Calculations on the lithium tantalum niobium oxide Li2TaNbO6 (#225) with DFT (LDA) (remark: doubtful: it includes the strain energy of another functional's geometry) yield an E_f of -2.80 eV per atom.

With PET-MAD-S 1.6 (machine-learned potential), we obtain for the hafnium niobium molybdenum nitride HfNb2Mo3N6 (#156) an E_f of -0.88 eV per atom.

Calculations on CTi2O6 (#5) with revPBE yield an E_f of -2.24 eV per atom.

With DFT (LDA), we obtain for diplatinum silicide (#194) (remark: doubtful: it includes the strain energy of another functional's geometry) an E_f of -0.44 eV per atom. Experiment gives Pt2Si (I4/mmm) a formation enthalpy of -213 kJ/mol, or -0.737 eV/atom (298 K).

With r2SCAN+D3(BJ)-ATM, we obtain for hafnium titanate (#14) an E_f of -3.54 eV per atom. Measurements on HfTiO4 (orthorhombic alpha-PbO2 type, disordered, Pbcn) find a formation enthalpy of -2034 kJ/mol (powder, 298 K, oxide-melt solution calorimetry with tabulated oxide enthalpies).

Calculations on the lanthanum scandium gallium oxide La2ScGaO6 (#123) with MACE-MPA-0 (machine-learned potential) yield an E_f of -3.13 eV per atom.

With DFT (LDA), we obtain for the cobalt platinum nickel silicide CoPt2NiSi2 (#166) an E_f of -0.24 eV per atom.

With MACE-MPA-0 (machine-learned potential), we obtain for AgH4BiO4 (#10) (remark: doubtful: it includes the strain energy of another functional's geometry) an E_f of -0.98 eV per atom.

Calculations on the Fe-Pb compound Fe2Pb (#194) with DFT-PBEsol yield an E_f of 0.53 eV per atom.

Calculations on wurtzite boron phosphide (#186) with DFT-r2SCAN yield an E_f of -0.48 eV per atom. As measured, BP (phase not stated) has a formation enthalpy of -27.6 kcal/mol (298 K, crystalline, fluorine bomb calorimetry).

Calculations on HgBa2Ca2Pd3O8 (#123) with DFT-PBEsol yield an E_f of -1.67 eV per atom.

With PET-OMat-S (machine-learned potential), we obtain for the titanium selenide Ti3Se4 (#12) an E_f of -1.18 eV per atom.

Calculations on the nickel sulfide Ni5S8 (#12) with DFT-PBE yield an E_f of -0.26 eV per atom.

Calculations on PdNi3GeSi3 (#6) with r2SCAN+rVV10 (remark: doubtful: it includes the strain energy of another functional's geometry) yield an E_f of -0.42 eV per atom.

With r2SCAN+rVV10, we obtain for CaTiO3 (P4mm) (remark: doubtful: it relaxed to a cell whose proportions differ from the given one's by over 8%) an E_f of -3.46 eV per atom. Experimentally, CaTiO3 (Pnma) has a formation enthalpy of -1660.6 kJ/mol (298 K).

With DFT (LDA), we obtain for copper zinc silicon selenide (#164) (remark: doubtful: it includes the strain energy of another functional's geometry) an E_f of -0.01 eV per atom.

Calculations on Pb4IBr7 (#8) with DFT-PBE (remark: doubtful: it includes the strain energy of another functional's geometry) yield an E_f of -0.99 eV per atom.

With MACE-MPA-0 (machine-learned potential), we obtain for W2Ta2SSe7 (#156) (remark: doubtful: it includes the strain energy of another functional's geometry) an E_f of -0.71 eV per atom.

With DFT-PBEsol, we obtain for calcium titanium sulfide (#99) (remark: doubtful: it relaxed to a cell whose proportions differ from the given one's by over 8%) an E_f of -1.50 eV per atom.

With DFT-PBE, we obtain for thortveitite-type indium germanate (remark: doubtful: it includes the strain energy of another functional's geometry) an E_f of -1.60 eV per atom.

Calculations on Cd5SSe3Te (#44) with PET-OMat-S (machine-learned potential) yield an E_f of -0.58 eV per atom.

Calculations on the strontium titanium tin oxide Sr2TiSnO6 (#87) with DFT (LDA) yield an E_f of -3.12 eV per atom.

With MS2, we obtain for the Ta-Cu compound TaCu (#129) (remark: doubtful: it includes the strain energy of another functional's geometry) an E_f of 0.14 eV per atom.

With DFT-PBE, we obtain for TaNiSi2 (I4/mmm) an E_f of -0.18 eV per atom.